How well do first-principles methods describe C20H17NO8S2 (P1)?

Volume: calculated: r²SCAN+rVV10 10.34 Å³/atom | expt.: 11.26 Å³/atom (294 K, diffraction)